First-principles data

PBE gives TiW$_{2}$Ta$_{2}$ [Cm, No. 8] (ε_[001] = -2.4%, uniaxial) a volume of 17 Å³ per atom. r2SCAN+rVV10 gives MgLu$_{2}$In [Fm-3m, No. 225] a volume of 24 Å³ per atom. PBEsol gives LuAl$_{3}$O$_{6}$ [R3, No. 146] a volume of 10 Å³ per atom. PBEsol predicts that Ba$_{2}$SbNbO$_{6}$ [P4/mmm, No. 123] has a volume of 15 Å³ per atom. In experiments on unstrained Co2Al5 (P63/mmc), the volume is 13.67 Å³/atom (diffraction). EAM (force field) gives Co$_{2}$Al$_{5}$ [P6$_{3}$/mmc, No. 194] ((0001) plane strained biaxially by +3%) a volume of 14 Å³ per atom. MACE-MPA-0 (machine-learned potential) predicts that WCoNiSi$_{6}$ [P3m1, No. 156] has a volume of 14 Å³ per atom. LDA gives tetragonal ordered ZnS₀.₂₅Se₀.₂₅Te₀.₅ [No. 111] a volume of 24 Å³ per atom. PBEsol predicts that La$_{3}$Al [Pm-3m, No. 221] has a volume of 29 Å³ per atom. rigid-ion Morse (force field) gives SrCaTiSnO6 [Pmmm] (at 2.5 GPa) a volume of 12 Å³ per atom. LDA gives PtNi$_{3}$ [Cmmm, No. 65] a volume of 11 Å³ per atom. Measurements on unstrained Sr5Al9 (R-3m) find a volume of 25.47 Å³/atom (diffraction). PBE predicts that Sr5Al9 [R-3m] (+2% biaxial strain in the (0001) plane) has a volume of 26 Å³ per atom. optB88-vdW predicts that Si5C [I-4m2] (+2% uniaxial strain along [001]) has a volume of 17 Å³ per atom.